First-principles data

1. ordered In0.5Ga0.5Se in P3m1, two-dimensional (2D) nanosheet, 2-layer-thick film: PBEsol+D3 (remark: doubtful) valence band maximum below the vacuum level 5.40 eV
2. ordered Mg0.25Cd0.25Zn0.5S(11-20) slab in P3m1, thickness t = 3.9 Å: HSE06@PBE valence band maximum below the vacuum level 7.08 eV
3. AlScSb2(11-20) slab in R3m, thickness t = 8.9 Å: SCAN (remark: doubtful: the cells may differ in a second way, such as a distortion that only some of them made, so their differences needn't come from the stated change) valence band maximum below the vacuum level 5.21 eV
4. rock-salt aluminium nitride(0 0 1) slab, thickness t = 4.0 Å: PBEsol valence band maximum below the vacuum level 5.02 eV [experiment: AlN (P63mc): ionisation energy 9.5 eV (air-exposed epitaxial film, unchanged after sputter and anneal, synchrotron ARUPS)]
5. α-stannous selenide in Pnma, two-dimensional (2D) nanosheet, 1-layer: LDA valence band maximum below the vacuum level 4.65 eV [experiment: SnSe (orthorhombic (GeS-type, Pnma)): ionisation energy 4.92 eV ((100) face, XPS secondary cut-off)]
6. zinc-blende AlAs in F-43m, (110) surface, 10.1 Å film: PBE+D3 valence band maximum below the vacuum level 5.39 eV [experiment: AlAs (F-43m): ionisation energy 6 eV]
7. GaAlAsBi(11-20) slab in R3m, thickness t = 10.8 Å: PBE valence band maximum below the vacuum level 4.46 eV
8. rock-salt silver monochloride(0 0 1) slab, thickness t = 16.6 Å: PBE0@PBE valence band maximum below the vacuum level 7.06 eV [experiment: AgCl (Fm-3m): ionisation energy 6 eV (photoemission threshold)]
9. wurtzite cadmium monosulfide(11-20) slab in P63mc, thickness t = 6.3 Å: PBE valence band maximum below the vacuum level 6.08 eV [experiment: CdS (P63mc): ionisation energy 7.26 eV (photoemission)]
10. NaCl-type strontium monotelluride(1 1 0) slab, thickness t = 9.4 Å: vdW-DF valence band maximum below the vacuum level 4.00 eV
11. As3SbSe3Te3, sheet: r2SCAN (remark: doubtful) valence band maximum below the vacuum level 5.52 eV
12. ordered Sc0.5In0.5N(11-20) slab in R-3m, thickness t = 6.5 Å: PBE valence band maximum below the vacuum level 4.28 eV
13. NiK2As2(1 0 0) slab in Cmcm, thickness t = 6.4 Å: PBE valence band maximum below the vacuum level 1.24 eV
14. ZnCdMgTe3(11-20) slab in P3m1, thickness t = 4.5 Å: PBE valence band maximum below the vacuum level 5.58 eV
15. rock-salt magnesium monoxide(1 1 0) slab, thickness t = 8.8 Å: PW91 valence band maximum below the vacuum level 4.72 eV [experiment: MgO (Fm-3m): ionisation energy 6.7 eV (MIES)]
16. Ga3Al2P2As3 in R3m, (11-20) surface, 8.0 Å film: PBE+D3(BJ) valence band maximum below the vacuum level 5.24 eV
17. cubic disilver oxide(1 1 1) slab, thickness t = 10.9 Å: LDA valence band maximum below the vacuum level 5.38 eV
18. SnPbO2 in P4/nmm, two-dimensional (2D) nanosheet, 4-layer-thick film: PBE+D3(BJ) valence band maximum below the vacuum level 4.72 eV
19. titanium(IV) oxide(10-11) slab in P3121, thickness t = 3.9 Å: PBEsol valence band maximum below the vacuum level 7.47 eV [experiment: TiO2 (phase not stated): ionisation energy 7.3 eV]
20. AlSb in F-43m, (110) surface, 8.8 Å film: HSE06@PBE valence band maximum below the vacuum level 5.17 eV [experiment: ionisation energy 5.15 eV (single crystal, (110) face, photoelectric threshold)]
21. ZrSSe in P3m1, two-dimensional (2D) nanosheet, 2-layer-thick film: rev-vdW-DF2 (remark: doubtful) valence band maximum below the vacuum level 5.97 eV
22. CdSnMoO6 in P312, (11-20) surface, 8.0 Å film: PBE valence band maximum below the vacuum level 7.23 eV
23. HfSSe in P3m1, sheet, 5 layers: HSE06@PBE valence band maximum below the vacuum level 6.15 eV
24. Rb5H4Cl(0 0 1) slab in I4/mmm, thickness t = 12.4 Å: HSE06@PBE valence band maximum below the vacuum level 4.35 eV